First-principles data

Crystal & Symmetry & Case & Theory & Result & lab value \\
\hline
α-GeTe & - & - & DFT-PBEsol & elastic constant C33 57.19 GPa; elastic constant C44 41.44 GPa; Poisson's ratio (Hill average) 0.200; longitudinal speed of sound in a polycrystal 3.749 km/s; transverse speed of sound in a polycrystal 2.297 km/s; elastic Debye temperature 254.0 K & Poisson's ratio 0.27 (resonant ultrasound spectroscopy at room temperature), longitudinal speed of sound 3.3 km/s (polycrystal, resonant ultrasound spectroscopy), transverse speed of sound 1.74 km/s (polycrystal, 300 K, resonant ultrasound), Debye temperature 215.3 K (rhombohedral, ceramic, 300 K, from elastic constants, derived from ultrasonic sound velocities) \\
PbZnSeTe & R3m & - & rVV10 & elastic constant C33 28.85 GPa; elastic constant C44 5.46 GPa & - \\
CsYF4 & R-3m & - & DFT-PBEsol & elastic constant C33 93.79 GPa; elastic constant C44 25.60 GPa; Poisson's ratio (Hill average) 0.300; longitudinal speed of sound in a polycrystal 4.362 km/s; transverse speed of sound in a polycrystal 2.331 km/s; elastic Debye temperature 296.0 K & - \\
TiSSe & #164 & - & rev-vdW-DF2 & elastic constant C33 38.56 GPa; elastic constant C44 5.81 GPa; Poisson's ratio (Hill average) 0.305 & - \\
chalcopyrite LiInTe$_{2}$ & - & - & DFT-PBE & elastic constant C33 35.73 GPa; elastic constant C44 15.17 GPa; Poisson's ratio (Hill average) 0.303; longitudinal speed of sound in a polycrystal 2.871 km/s; transverse speed of sound in a polycrystal 1.526 km/s; elastic Debye temperature 156.6 K & - \\
In$_{2}$GaP$_{3}$ & #156 & - & DFT-PBEsol & elastic constant C33 140.5 GPa; elastic constant C44 32.35 GPa; Poisson's ratio (Hill average) 0.280; Vickers hardness (empirical estimate) 5.523 GPa; longitudinal speed of sound in a polycrystal 5.101 km/s; transverse speed of sound in a polycrystal 2.821 km/s & - \\
Pb3Si & P3m1 & - & DFT-PBEsol & elastic constant C33 49.67 GPa; elastic constant C44 6.34 GPa & - \\
ordered GaP$_{0.5}$As$_{0.5}$ & #156 & - & DFT-PBEsol & elastic constant C33 171.2 GPa; elastic constant C44 38.19 GPa; Poisson's ratio (Hill average) 0.244; Vickers hardness (empirical estimate) 7.145 GPa; longitudinal speed of sound in a polycrystal 5.412 km/s; transverse speed of sound in a polycrystal 3.148 km/s & - \\
PbMgS$_{2}$ & #166 & - & DFT-PBEsol & elastic constant C33 116.9 GPa; elastic constant C44 45.93 GPa; Poisson's ratio (Hill average) 0.277; longitudinal speed of sound in a polycrystal 4.508 km/s; transverse speed of sound in a polycrystal 2.504 km/s; elastic Debye temperature 298.6 K & - \\
HfSSe & #156 & - & PBE+D3(BJ) & elastic constant C33 44.55 GPa; elastic constant C44 13.06 GPa & - \\
LaBiGa$_{2}$O$_{6}$ & #123 & - & DFT-PBE & elastic constant C33 289.7 GPa; elastic constant C44 95.19 GPa; Poisson's ratio (Hill average) 0.274; longitudinal speed of sound in a polycrystal 6.039 km/s; transverse speed of sound in a polycrystal 3.371 km/s; elastic Debye temperature 488.7 K & - \\
GeSi$_{5}$ & #156 & - & DFT (r2SCAN) & elastic constant C33 200.2 GPa; elastic constant C44 61.42 GPa; Poisson's ratio (Hill average) 0.208; Vickers hardness (empirical estimate) 10.21 GPa; longitudinal speed of sound in a polycrystal 7.986 km/s; transverse speed of sound in a polycrystal 4.849 km/s & - \\
2H β-GaSe & - & - & DFT (LDA) & elastic constant C33 43.28 GPa; elastic constant C44 11.44 GPa; Poisson's ratio (Hill average) 0.254 & - \\
BaZnNF & #129 & - & DFT-PBE & elastic constant C33 140.9 GPa; elastic constant C44 13.56 GPa; Poisson's ratio (Hill average) 0.349; longitudinal speed of sound in a polycrystal 4.133 km/s; transverse speed of sound in a polycrystal 1.988 km/s; elastic Debye temperature 261.6 K & - \\
InS & P63/mmc & - & PBE+D3(BJ) & elastic constant C33 38.91 GPa; elastic constant C44 9.97 GPa; Poisson's ratio (Hill average) 0.276 & - \\
ScAl$_{3}$O$_{6}$ & #148 & at the lattice parameters of GaAl$_{3}$O$_{6}$ & DFT-PBEsol & elastic constant C33 356.9 GPa; elastic constant C44 102.7 GPa & - \\
ordered Si$_{0.5}$Ge$_{0.5}$ & #156 & - & DFT-PBEsol & elastic constant C33 176.8 GPa; elastic constant C44 45.63 GPa; Poisson's ratio (Hill average) 0.239; Vickers hardness (empirical estimate) 7.765 GPa; longitudinal speed of sound in a polycrystal 6.199 km/s; transverse speed of sound in a polycrystal 3.632 km/s & - \\
h-BN & - & - & DFT (LDA) & elastic constant C33 47.21 GPa; elastic constant C44 7.48 GPa; Poisson's ratio (Hill average) 0.232 & C33 32.4 GPa (hexagonal), C44 7.7 GPa (hexagonal layered, inelastic x-ray scattering), Poisson's ratio 0.3 (hexagonal (h-BN)) \\
InAlSb2 & P-4m2 & - & DFT-PBEsol & elastic constant C33 69.10 GPa; elastic constant C44 31.53 GPa; Poisson's ratio (Hill average) 0.283; Vickers hardness (empirical estimate) 3.707 GPa; longitudinal speed of sound in a polycrystal 4.016 km/s; transverse speed of sound in a polycrystal 2.210 km/s & - \\
rhombohedral perovskite CsGeI$_{3}$ & - & - & DFT-PBEsol & elastic constant C33 21.26 GPa; elastic constant C44 7.92 GPa; Poisson's ratio (Hill average) 0.263; longitudinal speed of sound in a polycrystal 2.392 km/s; transverse speed of sound in a polycrystal 1.357 km/s; elastic Debye temperature 131.3 K & - \\
hexagonal Na$_{3}$Sb & - & - & DFT-PBE & elastic constant C33 46.39 GPa; elastic constant C44 8.11 GPa; Poisson's ratio (Hill average) 0.244; longitudinal speed of sound in a polycrystal 3.666 km/s; transverse speed of sound in a polycrystal 2.132 km/s; elastic Debye temperature 227.3 K & - \\
Li3As & P63/mmc & on the lattice of Li3Sb & DFT-PBEsol & elastic constant C33 51.33 GPa; elastic constant C44 14.47 GPa; Poisson's ratio (Hill average) 0.094; longitudinal speed of sound in a polycrystal 4.299 km/s; transverse speed of sound in a polycrystal 2.878 km/s; elastic Debye temperature 347.8 K & - \\
ScInCS & #156 & - & PBE+D3(BJ) & elastic constant C33 90.22 GPa; elastic constant C44 11.14 GPa; Poisson's ratio (Hill average) 0.347; longitudinal speed of sound in a polycrystal 4.671 km/s; transverse speed of sound in a polycrystal 2.259 km/s; elastic Debye temperature 276.4 K & - \\
ZrSiTe & #129 & - & DFT-PBE & elastic constant C33 19.51 GPa; elastic constant C44 22.05 GPa; Poisson's ratio (Hill average) 0.154; longitudinal speed of sound in a polycrystal 3.706 km/s; transverse speed of sound in a polycrystal 2.370 km/s; elastic Debye temperature 273.0 K & - \\